Calculated properties

A neutral Mg-on-Zr antisite defect in ordered MgZr0.5Ti0.5S3 in R3, No. 146 (40-atom cell, from the pure elements) was studied in PET-MAD-S 1.6+D3(BJ) (machine-learned potential), where its ΔEf equals 3.64 eV.
Li2La2Ge3 in Cmcm, No. 63 was studied in PET-MAD-S 1.6 (machine-learned potential), where its mean atomic volume equals 21.8 Å^3/atom. When Li2La2Ge3 (Cmcm) is measured, the volume is 21.55 Å³/atom (200 K, diffraction).
CoNiAl2 in P4/mmm, No. 123 was studied in r2SCAN, where its density of states within about 0.2 eV of the Fermi energy equals 0.526 states/eV per atom and its mean Fermi velocity ⟨vF⟩ equals 3.982 10⁵ m/s.
The (001) surface of Co (cobalt) in Fm-3m, No. 225 (6.9 Å film) was studied in PBEsol, where its surface energy γ equals 2.93 J m-2. Experiment gives Co (Fm-3m) a mean surface energy of 1.95 J/m² (solid-vapour, near melting point).
Within HSE06@PBE, CsHgSbSe3 in Cmc21, No. 36 is found to have a theoretical band-gap energy of 1.55 eV. Measurements on CsHgSbSe3 (Cmcm) find a band gap of 1.6 eV (powder, diffuse reflectance).
Within LDA, the (11-20) surface of ordered ZnS0.5Te0.5 in P3m1, No. 156 (4.0 Å film) (remark: doubtful: it includes the strain energy of another functional's geometry) is found to have a surface energy γ of 0.31 J m-2.
A substitutional I impurity at the Se site (site 2 of 3) in ordered HfSe1.5Te0.5 in P3m1, No. 156 (1 in 12) was studied in PBE+D3(BJ), where its lattice constant a equals 3.753 Å, its unit-cell edge length c equals 12.64 Å, its average distance from the dopant site to its 3 nearest neighbors equals 2.939 Å and its ΔV/V (per-atom volumes) equals 1.750 %.
Within PET-OMAD-S (machine-learned potential), the (100) surface of body-centered tetragonal indium (13.4 Å film) (remark: doubtful) is found to have a surface energy γ of 0.49 J m-2. Experimentally, In (I4/mmm) has a mean surface energy of 0.63 J/m² (generally measured just below the melting point).